DFT results

EuF<sub>3</sub> (space group P6<sub>3</sub>/m) | DFT-r2SCAN | volume per atom 14.4 Å³/atom [measured: EuF3 (Pnma): volume 12.74 Å³/atom (diffraction)]